Formula & Symmetry & Case & Theory & Average volume per atom [Å3/atom] & experimental value \\
\hline
fluorite-type LaH2 & Fm-3m & +3% biaxial strain in the (110) plane & MS-PBEl & 15.8 & unstrained LaH2 (Fm-3m): volume 15.17 Å³/atom (diffraction) \\
LuAlCO & #166 & - & r2SCAN & 12.7 & - \\
NbRu2RhAl2 & P2/m & - & PBEsol & 14.0 & - \\
ordered Hg$_{0.2}$Zn$_{0.8}$S & #82 & - & SevenNet-0 (machine-learned potential) & 21.5 & - \\
Cs$_2$PtH$_2$ & #139 & - & PET-OMat-S (machine-learned potential) & 27.9 & - \\
ordered In$_{0.6}$Al$_{0.4}$Sb & #8 & - & PBEsol & 32.3 & - \\
Zn$_2$Sc$_6$O & #225 & - & r2SCAN & 18.6 & - \\
CdSc2O4 & P-42m & - & LDA & 15.6 & - \\
LaAu$_4$Sn & #191 & - & r2SCAN & 22.3 & - \\
NaNCO & R3m & - & r2SCAN+rVV10 & 13.4 & volume 13.93 Å³/atom (diffraction) \\
scheelite-type ZrSiO$_4$ & - & P = 10 GPa & PET-MAD-S 1.6 (machine-learned potential) & 9.5 & ZrSiO4 (I41/a) at ambient pressure: volume 10.09 Å³/atom (diffraction) \\
ZrCoBi & #216 & ε_[110] = +2%, uniaxial & r2SCAN & 19.9 & - \\
NbC & #63 & - & vdW-DF3-opt2 & 12.2 & NbC (Fm-3m): volume 11.16 Å³/atom (diffraction) \\
LaH2Br & R-3m & - & r2SCAN+D3(BJ) & 18.6 & - \\
Sc$_2$HfO$_5$ & #63 & - & PBEsol & 13.3 & - \\
W$_2$Nb$_2$GeSi$_7$ & #99 & - & HSE06 & 14.1 & - \\